Simulation summary

Pt2Ni2GeSi (P4mm) | MACE-MPA-0 (machine-learned potential) | volume: 13.4 Å³/atom
CdS (R3m) | MACE-MPA-0 (machine-learned potential) | volume: 26.3 Å³/atom [measured: CdS (F-43m): volume = 24.81 Å³/atom (diffraction)]
CuAlSSe (I2_12_12_1) | Hartree-Fock | volume: 22.9 Å³/atom
In4GaAs4Sb (R3m) | GGA-PBEsol | volume: 28.3 Å³/atom
BeOsSn (I4mm) | HSE | volume: 14.3 Å³/atom
VIr3 (Pm-3m), +3% uniaxial strain parallel to [001] | r²SCAN | volume: 14.0 Å³/atom [measured: unstrained VIr3 (Pm-3m): volume = 13.85 Å³/atom (diffraction)]
Fr4ZnSb2 (R-3m) | GGA-PBEsol | volume: 52.4 Å³/atom
Rh2CdIn3 (Fmmm) | GGA-PBEsol | volume: 20.6 Å³/atom
PbZn3Te4 (R3m) | r²SCAN+rVV10 | volume: 31.8 Å³/atom
WO3 (P-42_1m) | rVV10 | volume: 14.5 Å³/atom [measured: WO3 (P21/c): volume = 13.24 Å³/atom (diffraction)]
Ti6In2O (Fm-3m) | GGA-PBEsol | volume: 15.6 Å³/atom
Cd3ZnS3Te (Pm), +0.5% equibiaxial strain in (010) | MACE-MPA-0+D3(BJ) (machine-learned potential) | volume: 26.0 Å³/atom
Y2Ag2TeSSe2 (Cm) | r²SCAN+SOC | volume: 25.2 Å³/atom
BaCa2La (P4/mmm) | BLYP (remark: doubtful: it relaxed to a cell whose proportions differ from the given one's by over 8%) | volume: 44.8 Å³/atom
Ba2Sc2O5 (P4/mmm) | MACE-MPA-0 (machine-learned potential) | volume: 16.2 Å³/atom
Ag4Zn2Ga (Cmmm) | GGA-PBEsol | volume: 16.6 Å³/atom
RhCu2 (I4/mmm) | PET-OMat-S (machine-learned potential) | volume: 12.7 Å³/atom
In5N2P3 (R3m) | GGA-PBEsol | volume: 21.1 Å³/atom
ScAgSiSn (Pmmm) | GGA-PBEsol | volume: 18.6 Å³/atom
SrGa2Si2 (P-3m1) | HSE | volume: 22.5 Å³/atom
Cd3Zn3S4Se2 (P3m1) | N12-SX | volume: 23.6 Å³/atom
BaPtZn (P6_3/mmc) | HSE12 | volume: 26.5 Å³/atom
NbRuSi (P-6m2), +1% equibiaxial strain in (10-10) | PET-OMat-S (machine-learned potential) | volume: 15.2 Å³/atom
MnFe2 (Cmcm) | PET-OMat-S (machine-learned potential) | volume: 10.2 Å³/atom
Be5Co (F-43m) | DFT-LDA | volume: 7.7 Å³/atom
Cd2Pb2SeS3 (C2) | HISS | volume: 23.8 Å³/atom
Ba6Sr2MgCa3 (Imm2), -0.75% uniaxial strain parallel to [100] | GGA-PBEsol | volume: 48.3 Å³/atom
CuNb5 (Cmmm) | GGA-PBEsol | volume: 16.7 Å³/atom
ScZr2AgCu2Al3 (Amm2) | r²SCAN+D3(BJ) | volume: 17.0 Å³/atom
Nb4B2SnS (P-6m2) | PET-OMat-S (machine-learned potential) | volume: 15.5 Å³/atom
ordered Hf0.75Ti0.25P (P3m1), P = 5 GPa | r²SCAN+SOC | volume: 16.8 Å³/atom
SrTe (P63/mmc), at 1.5 GPa | r²SCAN+D3(BJ) | volume: 36.0 Å³/atom